Computed values

Q: What does DFT-PBEsol give for Na3H2F (P-3m1)?
A: The cell volume per atom is 13.3 Å³/atom.

Task: estimate the HISS result for barium cobalt silver nitride (Ba$_2$CoAgN) (#123).
Answer: computed energy band gap 0.00 eV

Task: estimate the DFT-HSE06 result for NiAlIn (F-43m) (remark: doubtful).
Answer: density of states within about 0.4 eV of the Fermi energy 0.317 states/eV per atom

Task: estimate the DFT-r2SCAN result for copper silver aluminum oxide (CuAg$_2$Al$_3$O$_6$) (#12).
Answer: cell volume per atom 10.6 Å³/atom

Task: estimate the DD-RSH-CAM result for KHI$_2$ (#15).
Answer: computed lowest direct band-gap energy E$_{dir}$ 6.437 eV

Task: estimate the PET-MAD-S 1.6 (machine-learned potential) result for BaZnBiF (P4/nmm).
Answer: cell volume per atom 25.2 Å³/atom

Q: What does DFT-r2SCAN give for HgSbAs (#156)?
A: The lattice parameter along the a axis is 4.001 angstrom, the unit cell dimension c is 5.889 angstrom, the mass density is 8.080 g/cm³ and the mean distance to the closest neighbouring atom is 2.869 angstrom.

Task: estimate the DFT (LDA) result for AgSbF$_6$ (#148) (under an applied pressure of 3 GPa).
Answer: cell volume per atom 12.8 Å³/atom
Measurements on AgSbF6 (Ia-3) at ambient pressure find a volume of 14.93 Å³/atom (diffraction).

Q: What does PBEsol+U give for wolframite-type MoNiO$_4$ (remark: not the ground state)?
A: The maximum local spin moment is 1.764 μ_B.
In experiments on MoNiO4 (C2/m), the ordered moment is 1.45 μB (for Ni, 1.5 K, neutron powder diffraction).

Task: estimate the HLE16 result for In$_2$CN$_2$O$_2$ (#194).
Answer: CBM effective mass 0.54 m_0

Task: estimate the DFT-r2SCAN result for intermetallic Y$_2$PtAg (#38).
Answer: density of states within about 0.2 eV of the Fermi energy 0.604 states/eV per atom, average band velocity magnitude at E$_F$ 4.485 10⁵ m/s, Drude plasma energy ħω_p averaged over directions 4.047 eV and ρ × λ (directional average) 16.49 10⁻¹⁶ Ω m²

Task: estimate the vdW-DF3-opt1 result for SnHfS$_2$Te$_2$ (#164).
Answer: E$_{form}$ -0.67 eV atom⁻¹